[HSE] La4Hf3ZrGe4 in C2/m: mean atomic volume = 25.4 A^3/atom
[PET-OMat-S (machine-learned potential)] SrNiMn2 in R3m (remark: not the ground state): mean atomic volume = 21.8 A^3/atom
[GGA-PBEsol] CsRbSrS2O8 in R3m: mean atomic volume = 15.7 A^3/atom
[HSE] IrPt3Rh4 in R-3m, at 4.5 GPa: mean atomic volume = 14.0 A^3/atom
[LDA] Ni2Ge in P6_3/mmc, -1% biaxial strain in the (0001) plane: mean atomic volume = 11.0 A^3/atom
[r2SCAN+SOC] double perovskite NaLa2TaO6, -0.8% biaxial strain in the (010) plane: mean atomic volume = 13.8 A^3/atom
[r2SCAN+rVV10] CuZn5 in R32: mean atomic volume = 13.2 A^3/atom
[AM05] TaCrC in P3m1, +1.5% biaxial strain in the (11-20) plane: mean atomic volume = 11.8 A^3/atom
[PET-OMAD-S (machine-learned potential)] CsSrCl3 in P4/mbm: mean atomic volume = 34.2 A^3/atom
[GGA-PBEsol] SbRhF6 in R-3: mean atomic volume = 15.1 A^3/atom
[vdW-DF-cx] K2NaLiSSe in Pmm2: mean atomic volume = 25.5 A^3/atom
[GAM] PtCuAl in Ama2 (remark: doubtful: it relaxed to a cell whose proportions differ from the given one's by over 8%): mean atomic volume = 14.0 A^3/atom
[LDA] Cu2NbAs2 in P-3m1: mean atomic volume = 15.5 A^3/atom
[r²SCAN] TaMo6 in R-3m, -2% biaxial strain in the (0001) plane: mean atomic volume = 15.6 A^3/atom
[HISS] KAuSe2 in P4/mbm, -2% biaxial strain in the (100) plane: mean atomic volume = 27.6 A^3/atom [lab value: unstrained KAuSe2 (P4/mbm): volume = 27.16 Å³/atom (diffraction)]
[r²SCAN] ordered Zn0.5Cd0.5Te in Pmc2_1: mean atomic volume = 31.8 A^3/atom
[LDA] Cu2Ir in Cmcm: mean atomic volume = 12.2 A^3/atom
[r²SCAN] BeMg2Zn2Te5 in R3m, +1.2% uniaxial strain along [1-100]: mean atomic volume = 29.5 A^3/atom
[r²SCAN] Zn5SSe3Te in R3m: mean atomic volume = 23.2 A^3/atom
[vdW-DF-C09] Ga4TeSeS2 in Cm: mean atomic volume = 24.7 A^3/atom
[LDA] SnCdTe2 in P3m1, +1.5% biaxial strain in the (0001) plane: mean atomic volume = 34.4 A^3/atom
[MS1] Cu2Sn in P4/nmm: mean atomic volume = 15.3 A^3/atom
[HSE] Hg3NI3 in Pm: mean atomic volume = 31.9 A^3/atom
[r²SCAN] YVO4 in I4_1/amd, at 1.5 GPa: mean atomic volume = 13.2 A^3/atom [lab value: YVO4 (I41/amd) at ambient pressure: volume = 13.28 Å³/atom (diffraction)]
[r²SCAN] LiSrP in P-6m2: mean atomic volume = 22.5 A^3/atom
[HSE] PtRhB2 in F222: mean atomic volume = 13.3 A^3/atom
[rev-vdW-DF2] SbH in P2_1/m (remark: doubtful): mean atomic volume = 21.3 A^3/atom
[vdW-DF-cx] Ag5Sn in R32, +1.2% biaxial strain in the (10-10) plane: mean atomic volume = 18.3 A^3/atom
[LDA] BaSrZnMoO6 in F-43m: mean atomic volume = 12.4 A^3/atom
[PET-OMat-S (machine-learned potential)] Zr3Ti3Ge2P in P-62m: mean atomic volume = 17.6 A^3/atom
[SG4] Ag2CdGeSeTe3 in Cm: mean atomic volume = 29.6 A^3/atom
[GGA-PBEsol] Ag2InGaSe4 in I-4: mean atomic volume = 25.8 A^3/atom